Calculated properties

formula  space group  system  functional  remark  magnetization M [Bohr magnetons per atom]  lab value
Sr2Fe2OS2F2  I4/mmm  spins ferromagnetic  PBE  -  0.9  -
Ba2TiVS6  P-3m1  -  r²SCAN  -  0.1  -
KAgNiO2  Cccm  -  r²SCAN  -  0.0  -
MgCu2-type ScFe2  -  -  PBEsol  -  0.8  ScFe2 (P63/mmc): net moment = 0.773 μB/atom (at 4 K, from magnetisation isotherms, on a powder)
Ni7Ru  Fm-3m  -  r²SCAN  doubtful  0.9  -
TiWAg2S4  P3m1  at p = 1 GPa  PBE  -  0.0  -
NiCu  Fdd2  -  PBEsol  -  0.1  -
Mn2SbBr  P3m1  -  rVV10  -  0.0  -